First-principles data

## Nb2MoSe2Te4 (space group #156), chlorine-on-selenium substitution (site 1 of 2), substituted fraction x = 1/8
r2SCAN+rVV10 results
remark: doubtful: the cells may differ in a second way, such as a distortion that only some of them made, so their differences needn't come from the stated change
density of states within about 0.4 eV of the Fermi energy: 0.663 states/eV per atom

## Au5CuBi (space group #123), silver-on-copper substitution, substituted fraction x = 1/4
HSE06 results
density of states within about 0.4 eV of the Fermi energy: 0.295 states/eV per atom

## MoNiP (space group Pnma), V substituting for Mo, 1 in 8
r2SCAN results
remark: doubtful: it includes the strain energy of another functional's geometry
energy of substitution: -0.9 eV

## Ta4Mn (space group #87)
PBEsol results
volume per atom: 16 Å^3/atom

## ordered PbS0.25Se0.75 (space group #65), tellurium-on-selenium substitution (site 1 of 2), substituted fraction x = 1/12
HSE06 results
calculated widest DOS gap near the Fermi level EF: 0.708 eV
calculated ε(lowest unoccupied) − ε(highest occupied): 0.708 eV

## ordered GaP0.5As0.5 (space group #26), neutral phosphorus vacancy (site 1 of 2), pure-element reservoirs, 32-atom supercell
N12 results
remark: doubtful: it includes the strain energy of another functional's geometry
E_form: 3.3 eV

## (001) ZnAs2 surface (space group #96), t_film = 9.7 Å
MS0 results
calculated Eg^dir: 1.747 eV
experiment: bulk ZnAs2 (P21/c): band gap 0.92 eV

## Sc3Ru2Co, (110) slab, t_film ≈ 9 Å, surface ∥ parent {110}_cubic, outermost Co → Mg
r2SCAN results
workfunction: 4.1 eV

## Sr3AlO4F (space group #140), lanthanum-on-strontium substitution (10-fold site), substituted fraction x = 1/12
r2SCAN results
remark: doubtful: the moment doesn't fit the electron count, so bands are partly filled on this k-mesh
total magnetic moment per cell: 0.889 μB
largest atomic spin magnetic moment: 0.363 μB

## Ni9AlGe2 (space group #123), neutral aluminum vacancy, pure-element reservoirs, 48-atom supercell
r2SCAN+rVV10 results
remark: doubtful: it includes the strain energy of another functional's geometry
E_form: 3.9 eV

## InAlS3 (space group #12)
r2SCAN+D3(BJ) results
electron band mass: 0.30 m0

## Pd8AuSn2 (space group Immm), (001) surface, 12.0 Å film
PBEsol results
workfunction: 4.9 eV

## Na2TlInS4 (space group #10), arsenic-on-sulfur substitution (next to 2 In, 3 Na and 1 Tl), substituted fraction x = 1/16
r2SCAN+D3(BJ)+SOC results
energy of substitution: 2.7 eV

## wurtzite GaP, titanium-on-gallium substitution, substituted fraction x = 1/18
r2SCAN+rVV10 results
calculated widest DOS gap near the Fermi level EF: 0.800 eV
experiment: GaP (P63mc): band gap 2.19 eV (nanostructure, film, 10 K, photoluminescence excitation)

## (11-20) RhSn surface (space group #194), t_film = 7.8 Å
r2SCAN+SOC results
workfunction: 4.4 eV

## Ba3SnN (space group #194)
HSE06 results
density of states within about 0.4 eV of the Fermi energy: 0.715 states/eV per atom